First-principles data

Ta2Ni2Os (I4/mmm, #139) was studied in DFT-r2SCAN, where its heat of formation equals -0.35 eV atom⁻¹. TmInO3 (R32, #155) was studied in DFT-r2SCAN, where its heat of formation equals -2.87 eV atom⁻¹. Within r2SCAN+rVV10, PbBiTh4N4 (P-3m1, #164) is found to have a heat of formation of -1.59 eV atom⁻¹. ScHO (F-43m, #216) was studied in diffusion Monte Carlo on cohesion (with LDA's fixed nodes, against r2SCAN+rVV10), where its cohesive energy correction ΔE_coh from diffusion quantum Monte Carlo equals -0.20 eV atom⁻¹ and its decrease in cohesive energy E_coh with diffusion Monte Carlo (DMC) equals 0.20 eV atom⁻¹. LiTh2N3 (R-3m, #166) was studied in DFT-r2SCAN, where its heat of formation equals -1.49 eV atom⁻¹. Within r2SCAN+U, Ca2VO4 (I4/mmm, #139) is found to have a volume per atom of 12.1 Å³/atom. bismuth trifluoride (BiF3) (Ama2, #40) was studied in DFT-r2SCAN, where its heat of formation equals -2.59 eV atom⁻¹. Experiment gives BiF3 (phase not stated) a formation enthalpy of -909.2 kJ/mol, or -2.356 eV/atom (298.15 K). Ca2FeO4 (C2/m) was studied in r2SCAN+U, where its net spin moment equals 0.00 μB per atom. Within DFT-PBE, VCoB3 (Cmcm, #63) is found to have a calculated density of 5.58 g/cm³, an energy relative to competing phases of 338 meV/atom, an E_coh per atom of 6.11 eV atom⁻¹ and an electronic DOS g(EF) of 0.52 per eV per atom. vacancy-ordered double perovskite cesium tellurium iodide was studied in r2SCAN+rVV10, where its theoretical VBM–CBM gap equals 1.46 eV. In experiments on it, the optical gap is 1.52 eV (optical). CsNa5S3 (P-3m1, #164) was studied in DFT-r2SCAN, where its net spin moment equals 0.00 μB per atom. Within DFT-r2SCAN, MgFe2O4 (R-3m) is found to have a heat of formation of -2.04 eV atom⁻¹. Experiment gives MgFe2O4 (magnesioferrite, Fd-3m) a formation enthalpy of -1441.5 kJ/mol (298.15 K). Within DFT (LDA), Pt2GaI7 (I41, #80) (compare: mixture) is found to have a DFT-LDA bandgap Eg of 0.86 eV. Within r2SCAN+rVV10, silver hexachlororhenate (Ag2ReCl6) (I4/m, #87) is found to have a net spin moment of 0.00 μB per atom. Within DFT-r2SCAN, Pb2PtO4 (Pbam, #55) is found to have a theoretical VBM–CBM gap of 0.71 eV. HfFeRu4Ge2 (I41/amd) (double counting: fixed, kelvin: 600) was studied in PBEsol+DMFT at 600 K with a fixed double counting, where its magnetic-ion PDOS normalized to the total DOS at the poorer DMFT gap edge (0 when the gap is absent or determined by a wide band) equals 0.0 %. Within r2SCAN+rVV10, CsMnFeSe3 (Ama2) is found to have a calculated density of 4.69 g/cm³ and an energy relative to competing phases of 47 meV/atom. Within DFT-HSE06, LuHfTaO6 (P-1, #2) is found to have a theoretical Eg (direct) of 5.86 eV. KRhSe2 (R-3m, #166) was studied in r2SCAN+rVV10, where its volume per atom equals 22.5 Å³/atom. platinum(IV) bromide (PtBr4) (P2/c, #13) was studied in DFT-HSE06, where its theoretical Eg (direct) equals 2.00 eV. LiOsO2(OH)2 (Fdd2, #43) was studied in DFT-r2SCAN, where its highest magnetic moment on any atom equals 1.07 μ_B, its magnetization equals 0.00 T and its energy of the lowest non-ferromagnetic order relative to the ferromagnetic state equals -262 meV per magnetic atom. Within DFT-r2SCAN, titanium(IV) nitride (Ti3N4) (Pm-3m, #221) is found to have a volume per atom of 10.1 Å³/atom. titanium dioxide (TiO2) (Cmce, #64) was studied in r2SCANh, where its net spin moment equals 0.00 μB per atom. Within DFT-r2SCAN, Rb2TaSbO6 (Fm-3m, #225) is found to have a net spin moment of 0.00 μB per atom. Within r2SCAN+D4, LiCd2Te2F13 (C2) is found to have a volume per atom of 14.5 Å³/atom. calcium (Ca) (P6/mmm, #191) was studied in DFT-r2SCAN, where its net spin moment equals 0.00 μB per atom. Zr3Te2S4 (P3m1, #156) was studied in r2SCAN+rVV10, where its calculated density equals 4.75 g/cm³, its energy relative to competing phases equals 14 meV/atom, its E_coh per atom equals 5.45 eV atom⁻¹ and its electronic DOS g(EF) equals 0.12 per eV per atom. Hf6PdSb (Pm-3, #200) was studied in DFT-r2SCAN, where its calculated density equals 13.09 g/cm³, its energy relative to competing phases equals 117 meV/atom, its E_coh per atom equals 5.90 eV atom⁻¹ and its electronic DOS g(EF) equals 0.70 per eV per atom. Within r2SCAN+rVV10, LaBiTe3 (R-3m, #166) is found to have a heat of formation of -0.98 eV atom⁻¹. potassium aurate (KAuO2) (P4/mbm, #127) was studied in DFT-r2SCAN, where its net spin moment equals 0.00 μB per atom. Rb2CaCdBr6 (Fm-3m, #225) was studied in r2SCAN+rVV10, where its volume per atom equals 34.1 Å³/atom. ordered Hf1.5Ti0.5Te (C2/m, #12) was studied in DFT-PBEsol, where its heat of formation equals -0.52 eV atom⁻¹.